Calculated properties

1. MnZnCl₄, 2D sheet: r²SCAN VBM depth below vacuum 6.86 eV
2. Co₂HfSi₂ in I4/mmm: GGA-PBE electronic DOS in a window of about ±0.2 eV centered on the Fermi energy 0.527 states/eV per atom
3. Ba₂BiPbO₆ in C2/m: r²SCAN electronic DOS in a window of about ±0.4 eV centered on the Fermi energy 0.088 states/eV per atom, ΔE_mix vs. C2/m BaBiO₃ and C2/m BaPbO₃ -6.019 meV atom⁻¹
4. C in R-3m, sheet, 2 layers: LDA (remark: doubtful) vacuum work function 4.49 eV; vs measured: C (graphene, P63/mmc): work function 4.6 eV (monolayer)
5. CaGa4O7 in C2/c, neutral O vacancy (site 4 of 4), 24-atom cell, from the pure elements: GGA-PBE E_form 4.35 eV
6. CdZnO₂ in Pmc2₁: SevenNet-0 (machine-learned potential) V/N 14.6 Å^3/atom
7. Na₆AsPSe₈ in P-4, neutral sodium vacancy (V_Na) (site 1 of 4), simulation box of 32 atoms: GGA-PBEsol mean outward relaxation of the nearest neighbours around the defect -0.101 Å, max. displacement of host atoms 0.454 Å
8. HfTi₅N₆ in P-1: RPBE electronic DOS in a window of about ±0.4 eV centered on the Fermi energy 0.410 states/eV per atom